First-principles data

Zr5C2N3 in #12 (-0.75% [100] uniaxial strain) was studied in r2SCAN+rVV10, where its D(E) averaged from about 0.2 eV below to about 0.2 eV above E_F equals 0.264 states/eV per atom.
Mg10Al3Tl in Cm was studied in PET-MAD-S 1.6 (machine-learned potential) (remark: without LO-TO splitting), where its highest phonon wavenumber at q = 0 (without LO–TO splitting) equals 316 1/cm.
MoAg in #65 (+1% isotropic strain within the (100) plane) was studied in MACE-MPA-0 (machine-learned potential), where its frequency of the lowest Γ-point optical mode (negative values denote imaginary frequencies) equals 75.56 1/cm.
Cr2AlNbTe6 in R3 was studied in DFT (PBEsol), where its cell length a equals 6.946 angstrom, its lattice parameter c equals 17.02 angstrom, its volumetric mass density equals 6.930 g/cm³ and its average nearest-neighbour interatomic distance equals 2.685 angstrom.
When CuAlO2 (R-3m) at ambient pressure is measured, the volume is 10.04 Å³/atom (diffraction). Within DFT (PBE), copper aluminum dioxide in #36 (pressure: 2.5 GPa) is found to have a mean atomic volume of 11 Å^3/atom.
Within AM05, Ba2ZrPbO6 in #123 (-1.2% isotropic strain within the (001) plane) is found to have a harmonic mean of the directional hole effective masses of 1.415 m₀.
Within PET-OMAD-S+D3(BJ) (machine-learned potential), Hf2ZrTiO8 in Pmm2 is found to have a mean atomic volume of 10 Å^3/atom.
InAlSb2 in #156 was studied in DFT (PBEsol), where its frequency of the lowest Γ-point optical mode (negative values denote imaginary frequencies) equals 35.06 1/cm.
Cs2HgSe2 in #55 was studied in PET-MAD-S 1.6+D3(BJ) (machine-learned potential), where its formation energy from the elements equals -1.1 eV/atom.
Within SevenNet-l3i5 (machine-learned potential), FeCoC2O6 in R-3 is found to have an elastic stiffness c44 of 28.02 GPa, a Poisson's ratio from the Hill-averaged bulk and shear moduli of 0.363, a longitudinal sound velocity v_l (polycrystalline) of 6.325 km s⁻¹, a shear sound speed (polycrystalline) of 2.933 km s⁻¹ and a Debye temperature from elastic wave velocities of 457.7 K.
NaRbAu2 in #225 was studied in DFT (PBEsol), where its frequency of the lowest Γ-point optical mode (negative values denote imaginary frequencies) equals 40.63 1/cm.
Within DFT (PBE), Fe5Pt3 in #65 is found to have a volumetric mass density of 13.25 g/cm³, an average nearest-neighbour interatomic distance of 2.641 angstrom, a cell length a of 7.525 angstrom, a cell parameter along the b axis of 7.569 angstrom, a lattice parameter c of 3.803 angstrom and a Pt-site bond length averaged over the 8 nearest neighbours of 2.659 angstrom.